According to DFT-PBEsol, Cu2NiSn [Pmmn] has a cell length a of 4.273 angstrom, a lattice parameter b of 5.232 angstrom, a cell length c of 4.746 angstrom, a mass density of 9.531 g/cc, a mean nearest-neighbour (NN) spacing of 2.579 angstrom and a minimum distance from Ni to its nearest neighbors of 2.608 angstrom. At the AM05 level, PZT 50/50 (Pb2ZrTiO6) [Fm-3m] (constrained to the Ba2ZrTiO6 lattice) shows a calculated minimum direct band gap of 2.420 eV. According to DFT-PBEsol, Pb2MgS2Se [P-3m1] (remark: doubtful: the gap is so narrow that the bands may be inverted) has an average electron effective mass of 0.25 mₑ. At the DFT-PBE level, Li16Sb2N8O [R-3] shows a mh* (harmonic average over directions) of 0.831 mₑ. According to DFT (LDA), L12 ScIn3 has a ν (Hill average) of 0.315, a longitudinal wave speed cL in a polycrystal of 3.923 km/s, a transverse elastic wave velocity in the polycrystal of 2.039 km/s and a θD from elastic constants of 245.1 K. According to revPBE, Zr4Co7Ge6 [Im-3m] (uniaxially strained by -0.5% along [001]) has a mean atomic volume of 14.6 A^3/atom. At the PET-OMat-S (machine-learned potential) level, wurtzite SiGe [P63mc] (+1.6% biaxial strain in the (10-10) plane) shows a frequency of the lowest Γ-point optical mode (negative values denote imaginary frequencies) of 75.54 cm-1. At the DFT-r2SCAN level, La3BiAl2O9 [P4/mmm] (remark: doubtful: it includes the strain energy of another functional's geometry) shows a ΔEf of -2.91 eV per atom. At the DFT-PBEsol level, BiAl3O6 [R3] shows a calculated Eg of 2.61 eV. According to DFT-PBE, PbGe [R-3m] has a mean atomic volume of 28.7 A^3/atom. According to DFT-PBE, FePd [R-3m] has a net magnetic moment μ of 1.61 μB/atom. Experiment gives Fe0.5Pd0.5 (alloy, Fm-3m) a saturation moment per atom of 1.604 μB. According to DFT-PBEsol, niobium dioxide (NbO2) [I41/amd] (+1.5% isotropic strain within the (001) plane) has an electronic density of states near the Fermi level (within about 0.2 eV) of 0.276 states/eV per atom, a strain energy per atom of 10.83 meV atom⁻¹ and an average in-plane stress (tensile positive) of 9.934 GPa. According to PET-OMAD-S (machine-learned potential), BeMg3S3Se [R3m] (remark: without LO-TO splitting) has an ω_max(Γ) of 587 cm-1. According to PET-MAD-S 1.6 (machine-learned potential), In2Ga3AlP6 [P3m1] has a mean atomic volume of 22.1 A^3/atom. At the PBE+D3(BJ) level, ordered SnS1.5Se0.5 [Pm] (+2% isotropic strain within the (100) plane) shows a maximum distance from Se to its first-shell neighbors of 2.712 angstrom and a (100) out-of-plane strain of -2.113 %. According to DFT-PBEsol, NbMnSi [P-62m] (-3% isotropic strain within the (0001) plane) has a calculated Eg of 0.00 eV. At the DFT (LDA) level, L10 FeNi [P4/mmm] (+2% biaxial strain in the (001) plane, other dimensions held) shows a net magnetic moment μ of 1.58 μB/atom. When unstrained Fe0.5Ni0.5 (alloy, Fm-3m) is measured, the saturation moment per atom is 1.65 μB (magnetisation). At the DFT-PBE level, CsGaOS [Pmm2] (constrained to the CsGaOSe lattice) shows an electronic density of states near the Fermi level (within about 0.2 eV) of 0.086 states/eV per atom. According to DFT-PBEsol, Ga3AlSb4 [P3m1] has a ΔEf of -0.11 eV per atom. According to PET-OMat-S (machine-learned potential), Pb4SnSeTe4 [R3m] has a mean atomic volume of 33.9 A^3/atom. According to rVV10, manganese telluride (MnTe) [Cmcm] has an electronic density of states near the Fermi level (within about 0.4 eV) of 0.668 states/eV per atom and a largest local spin magnetic moment μ_spin of 3.667 μ_B. As measured, MnTe (NiAs type, P63/mmc) has an ordered moment of 5 μB (for Mn). At the DFT-PBEsol level, HfV2W3 [Cmmm] shows an electronic density of states near the Fermi level (within about 0.2 eV) of 0.995 states/eV per atom. At the HSE03 level, CuPF4 [R-3m] shows a calculated Eg of 1.42 eV. At the DFT-r2SCAN level, Mg2PtPd [Fm-3m] (ε = +1% along [111], all other strain components zero) shows a mean nearest-neighbour (NN) spacing of 2.724 angstrom, a minimum distance from Pt to its nearest neighbors of 2.724 angstrom and a maximum distance from Pt to its first-shell neighbors of 2.748 angstrom.